KLi2InF6 (space group No. 148) was studied in DFT (r2SCAN), where its formation energy equals -3.03 eV/atom. Rb3TaCO8 (space group No. 8) was studied in hybrid DFT (HSE06), where its density equals 4.088 g/cm³, its mean distance to the nearest neighbour equals 1.776 Å, its lattice constant a equals 9.451 Å, its lattice constant b equals 9.865 Å, its lattice constant c equals 6.071 Å and its β of the conventional cell equals 124.0 °. Ni8As2P (space group No. 12) (+0.8% biaxial strain parallel to (001)) was studied in DFT (r2SCAN), where its longest distance from P to its first shell of neighbours equals 2.281 Å and its strain normal to the (001) plane equals -0.992 %. AgCO3 (space group R-3c) (+1% biaxial strain in the (0001) plane) was studied in SCAN, where its density of states within about 0.2 eV of the Fermi level equals 0.488 states/eV per atom. HgAsN (space group P3m1) was studied in DFT (PBEsol), where its density of states within about 0.2 eV of the Fermi level equals 0.212 states/eV per atom and its mean Fermi velocity equals 3.875 10⁵ m/s. Cr2TaNbC4 (space group No. 74) (Imma atomic arrangement with 62% mixed pairs) was studied in DFT (LDA) (remark: not the ground state), where its computed band gap equals 0.00 eV. Fe5B2Si (space group I4/mcm) (+2.4% uniaxial strain along [100], other dimensions held) was studied in DFT (r2SCAN), where its net magnetic moment equals 1.43 μB/atom. Experimentally, unstrained Fe5B2Si (tetragonal Cr5B3-type, I4/mcm) has a saturation moment per atom of 1.169 μB (powder, 10 K, M(H) magnetisation). Within HSE06+D3, Ta2Se5 (space group No. 59) (-2% biaxial strain parallel to (001)) is found to have a mean electron effective mass of 0.43 m_e.